First-principles data

| Crystal | Symmetry | System | Functional | Remark | Result | experiment |
|---|---|---|---|---|---|---|
| PtP | #166 | -3% (0001) biaxial strain | DFT-r2SCAN | - | lattice parameter along the a axis 3.814 Å; cell parameter along the c axis 16.62 Å; density 10.76 g/cm³; average nearest-neighbor distance 2.324 Å; minimum first-shell distance around P 2.324 Å; longest P bond length in the first coordination shell 3.093 Å | - |
| strontium indate (SrIn2O4) | #166 | - | HSE06+D3 | - | bulk modulus 107 GPa | - |
| CuAlW2O8 | #164 | - | PBEsol0 | - | photon energy at which the absorption coefficient reaches 10 μm⁻¹ 4.780 eV; reflectance R at λ = 589 nm 10.20 %; real refractive index (589 nm) 1.939; k at 589 nm 0.000; real refractive index (193 nm) 2.121; k at 193 nm 0.132 | - |
| Fe4Ir2GaSn | #115 | - | DFT-PBEsol | - | bulk modulus 210 GPa | - |
| Pd5Mn2Sb | #139 | - | DFT-PBEsol | not the ground state | minimum optical phonon frequency ω_min at the Γ point (imaginary modes negative) 93.21 cm-1 | - |
| C18Cl12 | #15 | - | r²SCAN+D3(BJ) | - | electron band mass 2.85 m0 | - |
| α-manganese(III) oxide | #206 | - | OFR2 | - | magnetic moment per atom 1.60 Bohr magnetons per atom | - |
| Hf5Os4Co | #123 | (001) in-plane biaxial strain of +3%, no out-of-plane cell relaxation | DFT-PBEsol | doubtful | mean density of states in a window of roughly ±0.2 eV centred on EF 0.354 states/eV per atom | - |
| Mo3Rh2Cu3 | R32 | - | r²SCAN+rVV10 | - | V/N 13.7 Å³/atom | - |
| NiO | Fm-3m | spins alternating (001) planes | DFT (LDA) | - | mean density of states in a window of roughly ±0.4 eV centred on EF 0.974 states/eV per atom; maximum local spin moment 0.000 μB | NiO (Fm-3m): ordered moment 1.77 μB (for Ni) |
| BaCa3O4 | Cmmm | - | DFT (LDA) | doubtful: it includes the strain energy of another functional's geometry | formation energy -3.06 eV/atom | - |
| CeZnIn | P63/mmc | - | DFT-r2SCAN | - | mean density of states in a window of roughly ±0.2 eV centred on EF 1.248 states/eV per atom; DOS spin polarization near EF 54.85 %; maximum local spin moment 1.105 μB | - |
| Cs2CdS2 | Ibam | - | DFT-HSE06 | - | theoretical band-gap energy 3.29 eV | - |
| C18H10Cl2O2S2 | #2 | [100] axis strained uniaxially by -2.4% | HSE06+D3(BJ) | - | V/N 11.0 Å³/atom | unstrained C18H10Cl2O2S2 (P-1): volume 11.20 Å³/atom (130 K, diffraction) |
| scheelite calcium tungstate | - | +1% (100) biaxial strain | PET-OMat-S (machine-learned potential) | - | E_strain 0.505 meV atom⁻¹; mean in-plane stress σ∥ (positive = tensile) 0.592 GPa | - |
| VNi5 | Cmmm | +1.5% uniaxial strain along [001] | SevenNet-0 (machine-learned potential) | - | V/N 11.0 Å³/atom | - |